[r2SCAN+U] LiTl2CrCl6 [P-3m1]: largest site-resolved magnetic moment = 2.73 μB, magnetisation μ0M = 0.00 T, energy of the lowest non-ferromagnetic order relative to the ferromagnetic state = -2 meV per magnetic atom
[r²SCAN] Fe3Si [Pm-3m]: largest site-resolved magnetic moment = 2.65 μB, magnetisation μ0M = 1.90 T, magnitude of the spin polarization at the Fermi level = 5 %, energy of the lowest non-ferromagnetic order relative to the ferromagnetic state = 130.8 meV per magnetic atom [experimental value: Fe3Si (Fm-3m): ordered moment = 2.4 μB (for Fe), saturation magnetisation = 1.24 T]
[r²SCAN] Co6Fe3Ge3O16 [C2]: largest site-resolved magnetic moment = 3.63 μB, magnetisation μ0M = 0.89 T, energy of the lowest non-ferromagnetic order relative to the ferromagnetic state = -83 meV per magnetic atom
[GGA-PBE] Cu4FeS5 [Imm2]: largest site-resolved magnetic moment = 2.73 μB, magnetisation μ0M = 0.00 T, magnitude of the spin polarization at the Fermi level = 0.0 %, energy of the lowest non-ferromagnetic order relative to the ferromagnetic state = -112 meV per magnetic atom
[r²SCAN] Cs2Cu3ZrF12 [R-3m]: largest site-resolved magnetic moment = 0.76 μB, magnetisation μ0M = 0.04 T, energy of the lowest non-ferromagnetic order relative to the ferromagnetic state = -35 meV per magnetic atom
[r²SCAN] KBaCd2Tl2 [P6_3/mmc]: largest site-resolved magnetic moment = 0.05 μB, magnetisation μ0M = 0.03 T, magnitude of the spin polarization at the Fermi level = 52 %, energy of the lowest non-ferromagnetic order relative to the ferromagnetic state = 3 meV per magnetic atom
[r2SCAN+U] Mn2FeO6 [P2]: largest site-resolved magnetic moment = 3.96 μB, magnetisation μ0M = 0.65 T, energy of the lowest non-ferromagnetic order relative to the ferromagnetic state = -30 meV per magnetic atom
[r2SCAN+U] Mn3FeO4 [I222] (remark: the magnetic order is undecided): largest site-resolved magnetic moment = 4.01 μB, magnetisation μ0M = 0.00 T
[r2SCAN+U+rVV10] MnSeO4 [Pnma]: largest site-resolved magnetic moment = 4.18 μB, magnetisation μ0M = 0.00 T, energy of the lowest non-ferromagnetic order relative to the ferromagnetic state = -12 meV per magnetic atom [experimental value: ordered moment = 5 μB (CuSO4 type, for Mn, neutron diffraction)]
[r²SCAN] ZnFeCrO4 [P-4m2]: largest site-resolved magnetic moment = 3.90 μB, magnetisation μ0M = 0.00 T, energy of the lowest non-ferromagnetic order relative to the ferromagnetic state = -52 meV per magnetic atom
[r2SCAN+U] Fe2WO6 [Pbcn]: largest site-resolved magnetic moment = 3.96 μB, magnetisation μ0M = 0.00 T, energy of the lowest non-ferromagnetic order relative to the ferromagnetic state = -97 meV per magnetic atom
[r2SCAN+U] Fe2P2O7 [C2/c]: largest site-resolved magnetic moment = 3.33 μB, magnetisation μ0M = 0.00 T, energy of the lowest non-ferromagnetic order relative to the ferromagnetic state = -2 meV per magnetic atom